DFT results

Au2BrClI4 [Pm] (on the lattice of Cu2I4BrCl) was studied in HSE06, where its calculated smallest direct gap equals 1.867 eV.
Within optB88-vdW, Ni7Pt [P-6m2] (+2.4% biaxial strain in the (0001) plane) is found to have a net magnetic moment μ of 0.58 μB/atom.
Within LAK, GaInO3 [Cmc2_1] (+1% biaxial strain in the (010) plane) is found to have a hole effective mass m_h* harmonically averaged over directions of 1.700 mₑ.
Within PBEsol, Cr2NiGe [P4/mmm] is found to have a lowest Γ-point phonon frequency excluding acoustic modes (imaginary reported as negative) of 135.5 cm^-1.
As measured, unstrained Mg2SiO4 (forsterite, Pnma) has a band gap of 7.8 eV. Within r²SCANh, Mg2SiO4 (magnesium orthosilicate) [P-3m1] (-2.4% biaxial strain in the (0001) plane, other dimensions held) is found to have a calculated smallest direct gap of 6.834 eV.
Within r2SCAN, Ti3Co4Cu [R-3m] is found to have an elastic stiffness constant C33 of 325.7 GPa, an elastic stiffness constant C44 of 41.58 GPa, a Voigt-Reuss-Hill Poisson ratio ν_VRH of 0.394, a polycrystalline longitudinal sound velocity of 5.902 km s⁻¹, a speed of sound (shear waves, polycrystal) of 2.472 km s⁻¹ and a Debye temperature Θ_D from the average sound velocity of 362.0 K.
BiIn2LaSe4 [P2/m] (+1.2% biaxial strain in the (010) plane) was studied in MACE-MPA-0 (machine-learned potential), where its strain energy per atom equals 1.674 meV atom⁻¹ and its mean in-plane normal stress in the tension-positive convention equals 0.701 GPa.
Bi2P2TaTi3 [P3m1] was studied in PET-MAD-S 1.6 (machine-learned potential), where its K_0 equals 116 GPa.
PbS2Se2Zn3 [Cmm2] was studied in PBEsol, where its average electron effective mass equals 0.27 mₑ.
Within PBEsol, AlLaZn [P6_3mc] (+3.38% shear strain between [11-20] and [1-100]) (remark: doubtful: the average over energy may be far from the value at the Fermi level itself, and can even change the other way) is found to have a DOS within ~0.2 eV of E_F of 0.266 states/eV per atom.
Within PBEsol+D3(BJ), C18H16N2O4 [P-1] (at 4.5 GPa) (remark: doubtful) is found to have a hole effective mass m_h* harmonically averaged over directions of 3.876 mₑ.
Within PBEsol, C4Nb4Zr [I4/m] is found to have a mean atomic volume of 12.5 A^3/atom.
Within PET-OMAD-S (machine-learned potential), CdZn3S3Se [P3m1] is found to have a Voigt–Reuss–Hill shear modulus of 26.66 GPa, a Young's modulus E in the Hill approximation of 70.56 GPa, an elastic stiffness constant C11 of 101.2 GPa, an elastic stiffness constant C12 of 50.03 GPa, an elastic stiffness constant C13 of 41.99 GPa and an elastic stiffness constant C33 of 130.9 GPa.
Al2SeTeZr2 [P4mm] was studied in PBEsol (remark: doubtful: the cell is unstable against strain in DFT), where its elastic stiffness constant C11 equals 55.01 GPa, its elastic stiffness constant C12 equals 99.51 GPa, its elastic stiffness constant C13 equals 65.33 GPa, its elastic stiffness constant C33 equals 164.0 GPa and its elastic stiffness constant C44 equals 20.43 GPa.
In experiments on unstrained In2S5Zn2 (R3m), the volume is 22.00 Å³/atom (diffraction). In2S5Zn2 [R3m] (-2.25% biaxial strain in the (11-20) plane) was studied in SevenNet-l3i5+D3(BJ) (machine-learned potential), where its mean atomic volume equals 21.6 A^3/atom.
AgCo2Cu4Ru [R-3m] was studied in PBEsol, where its mean atomic volume equals 12.2 A^3/atom.
Measurements on GaSe (R3m) at ambient pressure find a band gap of 2.1 eV (Photoluminescence). Within DD-r²SCANH, gamma-gallium selenide [R3m] (at 4.5 GPa) is found to have a calculated energy band gap of 1.61 eV.
Ge4Ni2TiZr [P4mm] was studied in r2SCAN, where its E_f equals -0.52 eV/atom.
Within HSE06, LuSbO4 [I41/a] is found to have a mass density of 8.230 g/cm³, a mean nearest-neighbor separation of 1.955 Å, a unit cell dimension a of 5.151 Å, a lattice parameter c of 10.97 Å and a ⟨d⟩ from the Sb site to its 4 NNs of 1.890 Å.
When Li2O (Fm-3m) at ambient pressure is measured, the optical gap is 6.6 eV (optical absorption). Li2O (lithium oxide) [Pnma] (at 4 GPa) was studied in DD-RSH-CAM, where its calculated energy band gap equals 10.02 eV.
Within HSE06, hexagonal gadolinium oxide [P-3m1] (-0.8% biaxial strain in the (11-20) plane) is found to have a highest spin moment of any atom of 6.844 μ_B.
Within mBEEF, BaHfO8Sb2 [C2/m] is found to have an average electron effective mass of 0.51 mₑ.
Experimentally, NaSe2Yb (R-3m) has a volume of 24.67 Å³/atom (298 K, diffraction). Within HSE06, NaSe2Yb [P6_3/mmc] is found to have a mean atomic volume of 25.1 A^3/atom.
ordered TaTe1.75S0.25 [Pm] (+3% biaxial strain in the (001) plane) was studied in r²SCAN+D3(BJ), where its maximum distance from Ta to its first-shell neighbors equals 2.847 Å and its strain along the (001) plane normal equals -1.838 %.
Within r2SCAN, FeNi2Au [R-3m] is found to have an E_f of 0.10 eV/atom.
Ag2PtZn2 [Cm] was studied in r2SCAN, where its DOS within ~0.2 eV of E_F equals 0.229 states/eV per atom.
O12Pb2W2Y2Zn [R-3] was studied in TASK, where its hole effective mass m_h* harmonically averaged over directions equals 1.030 mₑ.
MgTe7Zn6 [R3m] was studied in PET-MAD-S 1.6+D3(BJ) (machine-learned potential), where its mean atomic volume equals 28.6 A^3/atom.
Within r2SCAN, scheelite-type calcium selenate is found to have a hole effective mass m_h* harmonically averaged over directions of 6.104 mₑ.
NbMo2PtTe8 [P2/m] was studied in PET-OMat-S (machine-learned potential) (remark: doubtful: it includes the strain energy of another functional's geometry), where its E_f equals -0.15 eV/atom.
Fr2AsOF5 [I4mm] (at 1.5 GPa) was studied in PBEsol, where its average electron effective mass equals 0.75 mₑ.
Within r²SCAN+rVV10, Se6Sn2Ti [P-31m] is found to have a DOS within ~0.2 eV of E_F of 0.171 states/eV per atom.